First-principles data

According to GGA-PBEsol, HfZrGa2 (space group C2) (-1.5% biaxial strain in the (100) plane) has a mean atomic volume of 18.0 A^3/atom.
At the r²SCAN level, triclinic Cd₆Zn₄SeSTe₈ (space group P1) (+1% biaxial strain in the (001) plane) shows an electron effective mass of 0.10 m_e.
According to LAK, hexagonal GaNb₄C₂P (space group P6̄m2) (at 3 GPa) has a density of states within about 0.2 eV of the Fermi energy of 0.346 states/eV per atom.
According to MVS, hexagonal PF₃ (trifluorophosphine) (space group P6₃) (at 4 GPa) has an electron effective mass of 1.73 m_e.
According to LDA+U, BaCaTi2O6 (space group Cm) has a calculated electronic band gap of 2.35 eV.
According to r²SCAN+D4, BNH2 (space group P43212) has a mean atomic volume of 9.3 A^3/atom. Experiment gives it a volume of 10.14 Å³/atom (diffraction).
At the r²SCAN+D3(BJ) level, triclinic C₈H₁₆N₂O₈S₂ (space group P1̄) (-1% uniaxial strain along [001]) shows a ΔE vs. the undeformed cell of 0.001 meV/atom and a σ (uniaxial, tension positive) of -0.187 GPa.
According to GGA-PBEsol, orthorhombic Cu₃Pt₅ (space group Cmmm) has a density of states within about 0.2 eV of the Fermi energy of 0.838 states/eV per atom, a Voigt–Reuss–Hill shear modulus of 75.60 GPa, a modulus of elasticity (Hill average) of 205.4 GPa, a polycrystalline Poisson's ratio ν (Hill average) of 0.358, a polycrystalline P-wave velocity of 4.413 km s⁻¹ and an aggregate shear-wave velocity V_S of 2.073 km s⁻¹.